First-principles data

At the HSE level, PdNiIn2 in Fm-3m (remark: without LO-TO splitting) shows a highest optical phonon frequency at Γ of 155 cm^-1.

At the HSE level, Ni₄InSb in C2/m shows a V/N of 13.6 Å^3/atom.

At the r²SCAN level, TaVNi₆ in Cmmm (+2% uniaxial strain along [100]) shows a DOS near EF (about ±0.2 eV) of 0.525 states/eV per atom, a ΔE vs. the undeformed cell of 4.202 meV per atom and a tension-positive uniaxial stress of 5.827 GPa.

At the GGA-PBEsol level, MgMo₂Pt₃ in P4/mmm shows a Voigt–Reuss–Hill shear modulus of 123.6 GPa, an isotropic Young's modulus in the Voigt–Reuss–Hill (VRH) scheme of 312.9 GPa, an elastic stiffness constant C11 of 468.4 GPa, an elastic stiffness constant C12 of 50.72 GPa, an elastic stiffness constant C13 of 156.2 GPa and an elastic stiffness constant C33 of 337.2 GPa.

According to vdW-DF3-opt2, AsSI in C2/m has a CBM effective mass of 0.22 m_e.

According to DD-PBE0, Ba₂AuN in R3m has a calculated direct gap Eg,dir of 1.347 eV.

According to r²SCAN+rVV10, MgPt₂Si₂ in C2/m has a formation enthalpy of -0.71 eV/atom.

At the PET-OMAD-S+D3(BJ) (machine-learned potential) level, CsRb₂Au₃As₂ in R3̄m shows a minimum optical phonon frequency ω_min at the Γ point (imaginary modes negative) of 49.57 cm^-1.

In experiments on PtS (P42/mmc), the volume is 18.36 Å³/atom (diffraction). At the TM level, cooperite (PtS) shows a V/N of 18.4 Å^3/atom.

At the r²SCAN level, Ga2AsSb in R-3m shows a bulk modulus B0 of 70 GPa.

According to GGA-PBEsol, Ge7C3 in Imm2 has a minimum optical phonon frequency ω_min at the Γ point (imaginary modes negative) of 56.72 cm^-1.

According to GGA-PBEsol, Zr2WC2 in R3m has an elastic stiffness constant C33 of 413.3 GPa, an elastic stiffness constant C44 of 104.5 GPa, a polycrystalline Poisson's ratio ν (Hill average) of 0.284, a speed of sound (longitudinal, polycrystalline) of 6.224 km s⁻¹, a polycrystalline shear wave velocity of 3.418 km s⁻¹ and a Debye temperature ΘD from the average sound velocity of 474.8 K.